Computed values

Task: estimate the PET-OMAD-S (machine-learned potential) result for Zr2Nb3CN4 [Immm].
Answer: lowest zone-center optical phonon frequency (negative if imaginary) -36.20 cm^-1

Q: What does PET-OMat-S (machine-learned potential) give for LaMnAu2 [P4/mmm] (+2% biaxial strain in the (001) plane)?
A: The V/N is 21.9 Å3/atom.

Task: estimate the MACE-MPA-0 (machine-learned potential) result for rocksalt HfN (+2.25% biaxial strain in the (001) plane).
Answer: strain-induced change in total energy 18.59 meV/atom and avg. in-plane stress (+ = tension) 10.78 GPa

Task: estimate the DFT (PBEsol) result for an atomically thin sheet of Sb₂Ge₃O₉ (+1.5% uniaxial strain in its plane, at right angles to a shortest lattice vector, other dimensions held).
Answer: E_vac − E_VBM 6.44 eV

Task: estimate the DFT (PBE) result for rhombohedral ordered Mg₀.₅Cd₀.₅Te [R3m, #160].
Answer: direction-averaged hole mass m_h (harmonic mean) 0.268 mₑ

Q: What does DFT (PBEsol) give for Zn5S3SeTe [Imm2] (-1.5% biaxial strain in the (001) plane, other dimensions held)?
A: The strain-induced change in total energy is 5.290 meV/atom and the avg. in-plane stress (+ = tension) is -2.470 GPa.

Task: estimate the DFT (PBEsol) result for an atomically thin sheet of GeSnS₂Se₂.
Answer: lowest zone-center optical phonon frequency (negative if imaginary) 75.59 cm^-1

Q: What does DFT (PBEsol) give for monoclinic In₂GeSiO₇ [Cm, #8] (-2% biaxial strain in the (010) plane)?
A: The maximum distance from O to its first-shell neighbors is 1.767 Å and the (010) out-of-plane strain is 2.337 %.

Q: What does PBE+U give for NiB2O4F [P32]?
A: The magnetic moment per atom is 0.19 Bohr magnetons per atom.

Task: estimate the PBE+D3(BJ) result for monoclinic WReSnSe₆ [Cm, #8] (+1% biaxial strain in the (001) plane) (remark: doubtful).
Answer: mean density of states in a window of roughly ±0.2 eV centred on E_F 0.344 states/eV per atom

Task: estimate the DFT (PBE) result for cubic ordered Zn₀.₅Cd₀.₅ [Pm3̄m, #221] (at 1 GPa).
Answer: mean density of states in a window of roughly ±0.2 eV centred on E_F 0.381 states/eV per atom, mean magnitude of the group velocity on the Fermi surface 14.51 10⁵ m/s, elastic stiffness constant C11 35.84 GPa, elastic stiffness constant C12 59.94 GPa and elastic stiffness constant C44 -1.76 GPa

Task: estimate the r²SCAN+rVV10 result for hexagonal ScBN₂ [P6̄2m, #189].
Answer: calculated bandgap 0.00 eV

Q: What does HSE06@PBE give for GeSi2 [P-3m1] (+1% biaxial strain in the (0001) plane)?
A: The calculated bandgap is 1.04 eV.

Task: estimate the PET-OMAD-S (machine-learned potential) result for trigonal ZnPbSSe [P3m1, #156].
Answer: lowest zone-center optical phonon frequency (negative if imaginary) 25.43 cm^-1

Task: estimate the PBE+U result for triclinic Bi₂Ti₂V₂O₁₁ [P1, #1].
Answer: V/N 12.5 Å3/atom

Task: estimate the DFT (PBE) result for trigonal Na₂LiClBr₂ [P3m1, #156] (-1% biaxial strain in the (0001) plane).
Answer: unit cell dimension a 4.016 Å, cell length c 10.10 Å, mass per unit volume 2.921 g cm⁻³, mean distance to the closest neighbouring atom 2.825 Å, shortest Cl–X distance (X in the first shell) 2.726 Å and maximum distance from Cl to its first-shell neighbors 2.840 Å

Q: What does DFT-LDA give for Mn5Se8 [C2/m]?
A: The mean density of states in a window of roughly ±0.4 eV centred on E_F is 0.811 states/eV per atom, the near-E_F spin polarization is -0.87 % and the largest on-site spin moment is 2.355 Bohr magnetons.

Task: estimate the PBE+D3(BJ) result for WSSe [P3m1] (remark: doubtful).
Answer: electron effective mass m* 0.44 mₑ

Q: What does DFT (PBEsol) give for hexagonal CaHgOS [P6₃mc, #186]?
A: The K_0 is 69 GPa.

Task: estimate the DFT (r2SCAN) result for orthorhombic WTaIrPt [Pmm2, #25].
Answer: mean density of states in a window of roughly ±0.2 eV centred on E_F 0.642 states/eV per atom and mean magnitude of the group velocity on the Fermi surface 4.314 10⁵ m/s

Q: What does PET-OMat-S (machine-learned potential) give for orthorhombic WSnS₄ [Imma, #74] (remark: without LO-TO splitting)?
A: The top zone-centre optical mode is 364 cm^-1.

Task: estimate the DFT-LDA result for orthorhombic Sn₂CGe [Pmn2₁, #31] (at 2 GPa).
Answer: V/N 19.9 Å3/atom

Task: estimate the MACE-MPA-0 (machine-learned potential) result for an atomically thin sheet of In₂GaSe₃ (-1% uniaxial strain along a shortest lattice vector).
Answer: strain-induced change in total energy 0.586 meV/atom and in-plane uniaxial stress (+ tensile, − compressive) -0.544 N/m

Q: What does DFT (PBEsol) give for Al2TaNbO8 [Pnc2] (+1.5% biaxial strain in the (100) plane, other dimensions held)?
A: The electron effective mass m* is 1.03 mₑ.

Task: estimate the DFT (PBEsol) result for rhombohedral Ru₄Co [R3̄m, #166].
Answer: magnetic moment per atom 0.28 Bohr magnetons per atom

Task: estimate the DFT (PBE) result for 2H-Si₀.₅Ge₀.₅ (-1.6% biaxial strain in the (0001) plane) (remark: without LO-TO splitting).
Answer: top zone-centre optical mode 412 cm^-1
In the lab, Si0.5Ge0.5 (diamond-type random alloy, Fd-3m) shows a highest zone-centre phonon of 490 cm⁻¹ (film, 300 K, Raman scattering).

Q: What does hybrid DFT (HSE06) give for cubic CsPbF3 [Pm-3m] (+1.5% uniaxial strain along [001])?
A: The calculated bandgap is 3.70 eV.

Q: What does CHGNet 0.3.0+D3(BJ) (machine-learned potential) give for triclinic Zr₃Se₂S₄ [P1̄, #2] (+1% biaxial strain in the (001) plane, other dimensions held)?
A: The strain-induced change in total energy is 1.381 meV/atom and the avg. in-plane stress (+ = tension) is 0.986 GPa.

Q: What does DFT (PBEsol) give for hexagonal Ba₂Hf₂P₃Br₃ [P6̄m2, #187]?
A: The formation energy is -1.26 eV per atom.

Task: estimate the GW (G0W0 from PBEsol) result for MgZnO2 [P3m1] (-2.25% biaxial strain in the (0001) plane).
Answer: calculated bandgap 3.63 eV
Experiment gives MgZnO2 (alloy, P63mc) a band gap of 4.5 eV (film).

Task: estimate the DFT (PBEsol) result for an atomically thin sheet of HfWSe₄.
Answer: mean density of states in a window of roughly ±0.2 eV centred on E_F 0.539 states/eV per atom

Task: estimate the HSE06@PBE result for tetragonal Sr₂SnZrO₆ [P4/mmm, #123].
Answer: calculated lowest direct band-gap energy E_dir 4.405 eV